Simulation summary

boron monophosphide (BP) (R3m, rhombohedral) / PBE0 / calculated minimum direct band gap 4.55 eV / ρ 3.00 g/cm³; vs lab value: BP (F-43m): smallest direct gap 4.25 eV (film, photo- and electroreflectance), density 2.9 g/cm³
AuSiP (R3m) / r²SCAN+rVV10 with independent particles and HSE06's gap, where absorption reaches 1 per μm (remark: by direct transitions alone, 0.20 eV above the indirect gap) / threshold energy hν for an absorption coefficient of 1 per micron 1.58 eV
Bi2OS2 (P4/nmm, tetragonal) / rev-vdW-DF2 / heat of formation -0.75 eV/atom
NaLaZrO4 (Pnma) / r²SCAN, of the electrons alone, at long wavelengths / refractive index n 2.007 / Δn 0.090
BaPdO2 (P4/mmm, tetragonal) / r2SCAN / density of states at the Fermi energy 0.38 per eV per atom
CsCd4As2I3 (P-4m2, tetragonal), carriers: electrons / a calculation of masses (PBEsol's bands fitted to HSE06's, without spin-orbit coupling) / smallest HSE06-calculated vertical energy difference between the electron band and the next band near the CB edge 0.98 eV
Cd2SbI (I-42d, tetragonal) / r²SCAN+rVV10 / magnetization M 0.00 μ_B/atom
RbCaI3 (R3c, rhombohedral) / r²SCAN+rVV10 / magnetization M 0.00 μ_B/atom
CaLa4Ti4O15 (P-3c1, trigonal) / r2SCAN / calculated band gap 3.19 eV; vs lab value: band gap 3.79 eV (powder, diffuse reflectance onset)
CdPt3O6 (Cmmm) / HSE06 / mean atomic volume 11.6 Å³/atom
FeRhIr4 (P4/mmm, tetragonal) / r2SCAN / heat of formation -0.05 eV/atom
BaBeF4 (I41/a) / r2SCAN / mean atomic volume 14.0 Å³/atom; vs lab value: BaBeF4 (Pnma): volume 13.59 Å³/atom (diffraction)
Zr3C2Bi2 (R-3m, rhombohedral) / r²SCAN+rVV10 / flat-surface absorptance averaged over the solar spectrum 43 % / plasmonic quality factor −ε_1/ε_2 at 633 nm 0.02 / reflectance at 633 nm 54 %
BaMg2In2 (I4/mmm, tetragonal) / r²SCAN+rVV10 / flat-surface absorptance averaged over the solar spectrum 43 % / plasmonic quality factor −ε_1/ε_2 at 633 nm 0.32 / reflectance at 633 nm 61 % / visible light transmission (VLT) at 10 nm film thickness 30 % / difference in %R between polarizations (λ = 633 nm) 2 points / intermediate-to-maximum principal plasma frequency ratio 0.81
LiTlHPO3 (C2, monoclinic) / HSE06 / calculated band gap 5.14 eV
Ti2RuC (P4/mmm, tetragonal) / r2SCAN / ρ 6.74 g/cm³ / cohesive energy per atom 6.52 eV/atom / density of states at the Fermi energy 0.459 per eV per atom